Calculated properties

Task: estimate the r2SCAN result for pseudo-Ruddlesden–Popper Nb2SrLi2O7 (space group Cmc21, No. 36).
Answer: volumetric mass density 4.70 g cm⁻³, energy relative to the most stable decomposition products 6 meV per atom and cohesive energy 6.06 eV atom⁻¹

Task: estimate the HSE06, with the vacuum from r²SCAN+rVV10 result for the half-Heusler CoHfSb(111) surface.
Answer: ionization energy (HSE06) 4.72 eV and electron affinity χ calculated with HSE06 3.23 eV

Task: estimate the r2SCAN result for B2 TiCo (space group Pm-3m).
Answer: V/N 13 Å³/atom

Q: What does PBEsol against the same mixture give for IrB3S3 (space group Cm) (compare: mixture)?
A: The PBEsol energy relative to the mixture of competing phases is 54 meV per atom.

Task: estimate the VASP (PBEsol) result for the (Hf, O)-codoped Σ11 (113) Au GB.
Answer: interfacial energy of the grain boundary -0.850 J m-2, work of separation 1.73 J m-2 and GB expansion δz 0.930 Å

Q: What does r2SCAN give for Al2Tc2GeSi (space group C2, No. 5)?
A: The volumetric mass density is 7.07 g cm⁻³, the energy relative to the most stable decomposition products is 42 meV per atom and the cohesive energy is 5.23 eV atom⁻¹.

Q: What does r2SCAN give for Ni3Gd5 (space group I4/mcm, No. 140)?
A: The volumetric mass density is 8.68 g cm⁻³, the energy relative to the most stable decomposition products is 47 meV per atom, the cohesive energy is 4.45 eV atom⁻¹ and the D(EF) is 0.87 per eV per atom.

Q: What does our DFT code (PBE) give for the Cu3Ni-covered rhodium (111) slab strained by −1%?
A: The εd is -2.12 eV, the lowest energy of exchange with the subsurface layer is 0.02 eV, the residual of OH from the linear scaling relationship (LSR) is -0.32 eV and the overpotential for the oxygen reduction reaction is 1.80 V.

Q: What does PBEsol give for AlGaPt5Zr (space group I4mm, No. 107) (compare: mixture)?
A: The volume V from the PBE functional revised for solids (PBEsol) is 15.13 Å³/atom and the PBEsol formation energy is -0.934 eV atom⁻¹.

Q: What does r2SCAN give for UThSi (space group P4/nmm, No. 129)?
A: The maximum magnetic moment on an individual atom is 2.08 μB, the magnetisation μ0M is 0.00 T, the Fermi-level spin polarization magnitude is 0.0 % and the energy by which FM order is favored over the best competing order is -61 meV per magnetic atom.

Task: estimate the r²SCAN+rVV10 result for the Ga2SrSe4(011) surface (space group Cccm, No. 66).
Answer: ionisation energy I at the semilocal level 6.22 eV and electron affinity (semilocal DFT) 4.06 eV

Task: estimate the DFT code (PBE-D4) result for CHA-framework SiO₂ (1 Ge, Cu sited at Ga).
Answer: host–guest binding energy for CO 151 kJ mol⁻¹, host–guest binding energy for CO2 41.3 kJ mol⁻¹, density (calc.) 1.82 g cm⁻³ and pore-limiting diameter (PLD) 3.1 Å

Task: estimate the r²SCAN+rVV10 result for the KH4F5(111) surface (space group P4/nbm, No. 125).
Answer: surface energy per unit area 0.2 J m-2

Q: What does PET-MAD, by classical dynamics give for Cu3RbS2 (space group C2/m, No. 12) (element: Cu, temperature: 600, vacancies: 0)?
A: The universal-potential MD activation energy Q for copper diffusion in the ideal crystal is 0.25 eV.

Task: estimate the r2SCAN result for Ta2Nd2O7Cl2 (space group C2/m, No. 12) (remark: 4f moments left out).
Answer: magnetization M 0.0 μ_B/atom

Q: What does r2SCAN give for AuPdBa2 (space group P21/m, No. 11)?
A: The volumetric mass density is 7.44 g cm⁻³, the energy relative to the most stable decomposition products is 15 meV per atom and the cohesive energy is 3.57 eV atom⁻¹.

Q: What does an estimate of Eu²⁺'s light (r²SCAN+U ΔSCF and a learned potential's force constants) give for AlSrH4Cl (space group P3m1, No. 156)?
A: The estimated ΔE_Stokes(Eu²⁺) is 0.28 eV and the est. emission FWHM (Eu²⁺, 300 K) is 252 meV.

Task: estimate the DD-r²SCANH with spin-orbit coupling result for RhAlF6 (space group R-3, No. 148).
Answer: Eg^dir − Eg (DD-r2SCANH) 0.00 eV

Task: estimate the r2SCAN result for Sc_{Hf} in Hf2ON2 (space group Iba2, No. 45).
Answer: defect electron-phonon coupling strength (Huang-Rhys S) 8.2

As measured, MgO (Fm-3m) has a density of 3.58 g/cm³ (Irtran 5).
Task: estimate the PBEsol result for MgO (space group Fm-3m).
Answer: volumetric mass density 3.58 g cm⁻³

Q: What does r²SCAN (on a learned potential's structures, which DFT didn't relax again where its forces were small, with any size correction from that potential's own relaxations) give for Na3SbO3 (space group I-43m, No. 217)?
A: The sodium vacancy migration energy for three-dimensional diffusion is 0.64 eV.

Task: estimate the DD-RSH-CAM with spin-orbit coupling result for SrCa2Sb2 (space group P-3m1).
Answer: calculated electronic band gap 1.9 eV

Task: estimate the r²SCAN+rVV10 result for 1T-Ta2CS2 (space group P-3m1).
Answer: V/N 16 Å³/atom

Q: What does r2SCAN give for C_{i} in L12 Ni3Si?
A: The C–host binding energy for a single guest atom is -2.19 eV, the relaxation volume Ω_rel of an interstitial carbon atom is 9.4 Å³ and the change in total cell magnetisation on addition of one carbon atom is 0.00 μB.